IrCuAl4 (space group I422) was studied in PBE, where its formation energy from the elements equals -0.41 eV/atom.
A (100)-oriented slab of CoFe intermetallic (≈8 Å thick, Fe → Ru substitution at the outermost Fe sites) was studied in LDA, where its calculated bandgap equals 0.00 eV.
A neutral Hg vacancy in KHg2 (space group Imma) (24-atom cell) was studied in PBEsol, where its density of states within about 0.4 eV of the Fermi energy equals 0.447 states/eV per atom.
Within PBE+D3, a sheet of 1T-SnSe2 (space group P-3m1) (1 layer) is found to have a valence band maximum below the vacuum level of 5.98 eV.
Within PBE, the (010) orthorhombic silver oxide Ag2O3 surface (space group Fdd2, no. 43) (12.9 Å thick film) is found to have an electron affinity of 6.40 eV.
The (110) surface of YSc4N5 (space group I4/mmm) (4.6 Å film) was studied in PBEsol, where its mean nearest-neighbour distance equals 2.131 Å, its film thickness t from the outermost nuclear positions equals 2.451 Å and its minimum distance between any two atoms equals 2.077 Å.
The (100) surface of LiFeP (space group P4/nmm) (3.7 Å film) was studied in PET-OMat-S (machine-learned potential), where its specific surface energy equals 1.39 J m⁻².
Within PBE+D3(BJ), a neutral Ta vacancy in 2H-TaS2 (space group P63/mmc) (24-atom cell, S-rich) is found to have an energy of formation of 2.17 eV.
Within PBE+D3, tetragonal AlGa2PAs2 (space group I-4m2, no. 119) is found to have a me* of 0.09 m₀.
Within revPBE, the (001) orthorhombic IrSi surface (12.6 Å thick film) (remark: doubtful: it includes the strain energy of another functional's geometry) is found to have a specific surface energy of 2.14 J m⁻².
Pb incorporated on the Ga sublattice in tetragonal gallium aluminum antimonide GaAlSb2 (space group P-4m2, no. 115) (site fraction 1/8) was studied in PBE, where its cell parameter a equals 4.440 Å, its c-axis lattice parameter equals 6.272 Å, its mean dopant–neighbour distance over the 4 closest atoms equals 2.967 Å and its ΔV/V (per-atom volumes) equals 2.598 %.
P incorporated on the Se sublattice in rock-salt MgSe (space group Fm-3m, no. 225) (site fraction 1/27) was studied in LAK, where its net spin magnetization integrated over the cell equals 1 μ_B and its maximum local spin moment equals 0.212 μ_B.
monoclinic BiNa2SbO4 (space group C2, no. 5) was studied in LDA, where its me* equals 0.44 m₀.
A neutral Cl vacancy (site 1 of 2) in monoclinic Li3Na3Cl4I2 (space group P2/m, no. 10) (24 atoms/cell) was studied in PBEsol, where its net spin magnetization integrated over the cell equals 0.999 μ_B and its maximum local spin moment equals 0.024 μ_B.
The (110) surface of InTe (space group C2/m) (8.3 Å film) was studied in PBE, where its electron affinity equals 4.72 eV.
Within PBEsol+D3, a neutral Si vacancy (site 2 of 2) in alpha-Si3N4 (space group P31c) (28-atom cell) is found to have a calculated widest DOS gap near the Fermi level EF of 3.438 eV and a calculated E_LUMO − E_HOMO of 0.000 eV. When undoped Si3N4 (P31c) is measured, the optical gap is 5.6 eV (powder, diffuse reflectance edge).
Ga incorporated on the Si sublattice (site 1 of 2) in trigonal WSiC2 (space group P3m1, no. 156) (site fraction 1/8) was studied in PBEsol, where its density of states within about 0.4 eV of the Fermi energy equals 0.323 states/eV per atom.
Within PET-OMat-S (machine-learned potential), TiTa3NbC5 (space group Imm2) is found to have a formation energy from the elements of -0.70 eV/atom.
Within optB86b-vdW, a sheet of ZrSnS4 (space group P2/m) (1 layer) (remark: doubtful: it includes the strain energy of another functional's geometry) is found to have a formation energy from the elements of -0.99 eV/atom.
A (100)-oriented slab of WGeSi (≈8 Å thick, Ge → Pd substitution at the outermost Ge sites) was studied in PBEsol, where its vacuum work function equals 4.70 eV.
Within PBEsol, monoclinic Al2Ga3PSb2As2 (space group Cm, no. 8) is found to have a formation energy from the elements of -0.26 eV/atom.
the (11-20) CuPt-ordered Ga2PAs surface (6.0 Å thick film) was studied in PBE, where its mean nearest-neighbour distance equals 2.375 Å, its film thickness t from the outermost nuclear positions equals 4.547 Å and its minimum distance between any two atoms equals 2.319 Å.
Within PBEsol, the (11-20) rhombohedral lead mercury sulfide PbHgS2 surface (space group R3m, no. 160) (6.1 Å thick film) is found to have a valence band maximum below the vacuum level of 5.42 eV.
A (100)-oriented surface of monoclinic Fe4Ni intermetallic (space group C2/m, no. 12) (11.6 Å thick film) was studied in PBE, where its vacuum work function equals 4.11 eV.
Within PET-OMat-S (machine-learned potential), Si3SnGe2 (space group Cm) is found to have a GH of 42.76 GPa, a Young's modulus (Voigt–Reuss–Hill average) of 104.8 GPa, a highest zone-center phonon frequency of the computed cell of 448.1 1/cm, a mixing energy relative to SiGe and SiSn in the Cm structure of 26.67 meV per atom, a VRH Poisson's ratio of 0.226 and a calculated Vickers hardness (empirical relation) of 6.456 GPa.
the (110) orthorhombic yttrium aluminum nitride YAl2N3 surface (space group Cmc21, no. 36) (5.0 Å thick film) was studied in HSE06@PBE, where its valence band maximum below the vacuum level equals 4.22 eV.
A neutral Ni vacancy in tetragonal cobalt nickel silicide CoNiSi4 (space group P4/mmm, no. 123) (24-atom supercell, elemental reference states) was studied in PBEsol, where its energy of formation equals 2.72 eV.
Within PBE+D3(BJ), an ultrathin sheet of monoclinic W2S3Se (space group C2/m, no. 12) (1 ML) is found to have a calculated bandgap of 1.82 eV.
Within r2SCAN, Tl3AsSeS2 (space group Cm) is found to have a ρ_calc of 6.901 g/cm^3, a mean nearest-neighbour distance of 2.610 Å, a cell parameter a of 7.220 Å, a c-axis lattice parameter of 6.076 Å, a β (conventional cell) of 117.4 ° and an average nearest-neighbor distance for selenium atoms of 2.420 Å.
orthorhombic scandium ruthenium iridium phosphide Sc3RuIr2P3 (space group Amm2, no. 38) was studied in PBEsol, where its density of states within about 0.4 eV of the Fermi energy equals 0.469 states/eV per atom.
Within r2SCAN+rVV10, the (11-20) rhombohedral zirconium tungsten titanium carbide ZrWTi2C4 surface (space group R-3m, no. 166) (7.8 Å thick film) is found to have a calculated bandgap of 0.00 eV.
the (11-20) rhombohedral scandium aluminum oxide ScAlO3 surface (space group R3c, no. 161) (10.2 Å thick film) was studied in r2SCAN+D3(BJ), where its calculated direct gap Eg,dir equals 4.482 eV.